Computed values

Formula; Symmetry; Theory; Remark; Magnetization M [μB/atom]; experiment
KEuPSe4; P21/m; DFT (r2SCAN); -; 1.0; -
A15 SnV3; -; revPBE; -; 0.0; -
Mn3Sn; P63/mmc; vdW-DF2; in its own antiferromagnetic order; 0.0; -
Co2B; I4/mcm; r2SCAN-L; -; 0.8; saturation moment per atom = 0.507 μB (printed per 3d atom)
B2Ni3O6; Pnnm, no. 58; r2SCAN+D4; in its own antiferromagnetic order; 0.0; -
Ba3Cr2O8; R-3m, no. 166; RPBE; -; 0.2; -
AgCs2F4; Cmce, no. 64; optB88-vdW; in its own antiferromagnetic order; 0.0; saturation moment per atom = 0.1143 μB (K2NiF4-type layered perovskite, powder, 5 K, field-magnetization scan)
dolerophanite (Cu2O5S); -; optB86b-vdW; in its own antiferromagnetic order; 0.0; CuS0.5O2.5 (alloy, C2/m): saturation moment per atom = 0.0575 μB (along b, 1.5 K, neutron diffraction)
Pd; Fm-3m; DFT-PBE; -; 0.0; -
L21 InNi2Ti; -; RPBE; -; 0.0; -
FeLa4Sb2Se10; Pbcm, no. 57; PBE0; in its own antiferromagnetic order; 0.0; -
sphalerite-type CuF; -; PBE+D3; -; 0.0; -